DFT results

CaAu₂In (space group Cmcm, #63), no spin | PBE | mean atomic volume: 23 Å^3/atom
Sc₄Pt₇Ga₆ (space group Im3̄m, #229) | PBEsol | mean atomic volume: 16 Å^3/atom
IrCuB (space group Fdd2, #43) | r2SCAN | mean atomic volume: 12 Å^3/atom; vs observed: volume 11.74 Å³/atom (diffraction)
Li₂Mn₂Hg₁₃O₃ (space group P2/m, #10) | r2SCAN | mean atomic volume: 21 Å^3/atom
Tm₂Tc₂O₇ (space group Fd3̄m, #227) | r2SCAN | mean atomic volume: 12 Å^3/atom
LiV₂S₄ (space group C2/m, #12) | r2SCAN | mean atomic volume: 17 Å^3/atom
NiReF6 (space group Fm-3m) | r2SCAN+U | mean atomic volume: 15 Å^3/atom
CsIrAuAs (space group P4/nmm, #129) | r2SCAN | mean atomic volume: 27 Å^3/atom